r2SCAN+SOC predicts that RhV₇(100) (I4/mmm, no. 139) (8.4 Å thin film) has a density of states within about 0.2 eV of the Fermi level of 1.032 states/eV per atom.
WC gives In₄Pd₂YLa(010) (Amm2, no. 38) (11.4 Å thin film) (remark: doubtful) a density of states within about 0.2 eV of the Fermi level of 0.574 states/eV per atom.
HSE06 gives In₅YCa₄(110) (P4/mmm, no. 123) (10.7 Å thin film) (remark: doubtful) a density of states within about 0.2 eV of the Fermi level of 0.524 states/eV per atom.
rMS-RPBEl predicts that InAu₄Sc₅(101) (P4/mmm, no. 123) (13.2 Å thin film) has a density of states within about 0.2 eV of the Fermi level of 0.662 states/eV per atom.
LDA gives In₃CuAu₂Y₂Ca(110) (Amm2, no. 38) (3.6 Å thin film) a density of states within about 0.2 eV of the Fermi level of 0.821 states/eV per atom.
r2SCAN+SOC predicts that ZnAg₂Ca₃(110) (P4/mmm, no. 123) (5.1 Å thin film) has a density of states within about 0.2 eV of the Fermi level of 0.774 states/eV per atom.
optB88-vdW gives RuWV(100) (P4/nmm, no. 129) (6.1 Å thin film) a density of states within about 0.2 eV of the Fermi level of 1.179 states/eV per atom.
PBEsol gives the (010) surface of Na2TiNi2S4 (C2/m) (5.2 Å film) a density of states within about 0.2 eV of the Fermi level of 0.617 states/eV per atom, a spin polarisation near the Fermi level of -28.88 % and a largest spin moment on one atom of 0.696 μB.
As measured, Ir2DySi2 (I4/mmm) has an ordered moment of 10 μB (for Dy, neutron diffraction and Mössbauer study). PBEsol predicts that Ir₂DySi₂ (I4/mmm, no. 139) has a density of states within about 0.2 eV of the Fermi level of 1.173 states/eV per atom, a spin polarisation near the Fermi level of -72.51 % and a largest spin moment on one atom of 4.708 μB.
PBEsol predicts that Ag₅Au₃(100) (I4̄m2, no. 119) (8.1 Å thin film) has a density of states within about 0.2 eV of the Fermi level of 0.316 states/eV per atom.
HSE06 gives Co₆TaGe₆(101̄1) (P6/mmm, no. 191) (7.5 Å thin film) a density of states within about 0.2 eV of the Fermi level of 0.379 states/eV per atom.
LDA gives AlTi₃ (I4/mmm, no. 139) a density of states within about 0.2 eV of the Fermi level of 1.079 states/eV per atom and a mean Fermi velocity of 2.127 10⁵ m/s.
r2SCAN+SOC gives RhIr₄(110) (I4/m, no. 87) (4.3 Å thin film) a density of states within about 0.2 eV of the Fermi level of 1.665 states/eV per atom.
r2SCAN predicts that AlTi₄C₂S(112̄0) (P6̄m2, no. 187) (6.2 Å thin film) has a density of states within about 0.2 eV of the Fermi level of 0.514 states/eV per atom.
r2SCAN gives Zn₂Rh₂Y(101) (P4/mbm, no. 127) (11.2 Å thin film) a density of states within about 0.2 eV of the Fermi level of 0.377 states/eV per atom.
TM gives NiB (I4₁/amd, no. 141) a density of states within about 0.2 eV of the Fermi level of 0.575 states/eV per atom.
PBEsol gives a (0001) film of Ca2Mg4Zn (about 15 Å thick (on the ordered crystal's own axes), with Ag for the outermost Mg) (remark: doubtful) a density of states within about 0.2 eV of the Fermi level of 0.605 states/eV per atom.
HSE06 gives Zr5C4N (Immm) a density of states within about 0.2 eV of the Fermi level of 0.130 states/eV per atom.
LDA predicts that a (101) thin film of Zn₂Cu₄Ca (roughly 8 angstroms thick, using the ordered phase's crystallographic axes) has a density of states within about 0.2 eV of the Fermi level of 0.432 states/eV per atom.
PBEsol predicts that NiVSi(100) (Pnma, no. 62) (8.9 Å thin film) (remark: doubtful: the cells may be in different spin or electronic states, so their differences needn't come from the stated change) has a density of states within about 0.2 eV of the Fermi level of 0.872 states/eV per atom.
r2SCAN+rVV10 gives AuSrAs (P6̄m2, no. 187) a density of states within about 0.2 eV of the Fermi level of 0.205 states/eV per atom and a mean Fermi velocity of 3.820 10⁵ m/s.
HSE06 predicts that Ga₂Cu₄LaCa₂(001) (C2/m, no. 12) (16.1 Å thin film) (remark: doubtful) has a density of states within about 0.2 eV of the Fermi level of 0.472 states/eV per atom.
LDA predicts that the (100) surface of MgMnP (P4/nmm) (7.4 Å film) has a density of states within about 0.2 eV of the Fermi level of 0.792 states/eV per atom, a spin polarisation near the Fermi level of -9.85 % and a largest spin moment on one atom of 2.667 μB.
MGGAC predicts that V₅Si(010) (Cmmm, no. 65) (12.2 Å thin film) has a density of states within about 0.2 eV of the Fermi level of 0.955 states/eV per atom.
v2-sregTM gives Ru₂NpSi₂(100) (I4/mmm, no. 139) (4.1 Å thin film) a density of states within about 0.2 eV of the Fermi level of 1.161 states/eV per atom, a spin polarisation near the Fermi level of 42.79 % and a largest spin moment on one atom of 3.616 μB.
LDA gives the (101) surface of MoCuAl4 (P4/mmm) (16.9 Å film) a density of states within about 0.2 eV of the Fermi level of 0.593 states/eV per atom.
EV93 gives the (11-20) surface of NiCu4Al2 (R3m) (5.3 Å film) a density of states within about 0.2 eV of the Fermi level of 0.533 states/eV per atom.
r2SCAN+rVV10 predicts that Hf2ZrTiN4 (R-3m) has a density of states within about 0.2 eV of the Fermi level of 0.329 states/eV per atom.
r2SCAN+D3(BJ)-ATM gives In₂Ti₆N(101̄0) (P3̄m1, no. 164) (15.3 Å thin film) a density of states within about 0.2 eV of the Fermi level of 1.218 states/eV per atom.
r2SCAN+D3(BJ)+SOC gives Zn₂Pd₅Mg(100) (I4/mmm, no. 139) (4.1 Å thin film) a density of states within about 0.2 eV of the Fermi level of 0.183 states/eV per atom.
PBEsol gives AlAgZr (P6₃/mmc, no. 194) a density of states within about 0.2 eV of the Fermi level of 0.818 states/eV per atom, a shear modulus (Hill average) of 58.46 GPa, a Young's modulus (Hill average) of 150.2 GPa, an elastic constant C11 of 220.7 GPa, an elastic constant C12 of 79.20 GPa and an elastic constant C13 of 82.92 GPa.
vdW-DF-cx gives a (110) thin film of AuLa₂Ge (about 10 Å thick, orientation given in the ordered crystal's axes, with lutetium in place of the outermost lanthanum) a density of states within about 0.2 eV of the Fermi level of 0.907 states/eV per atom.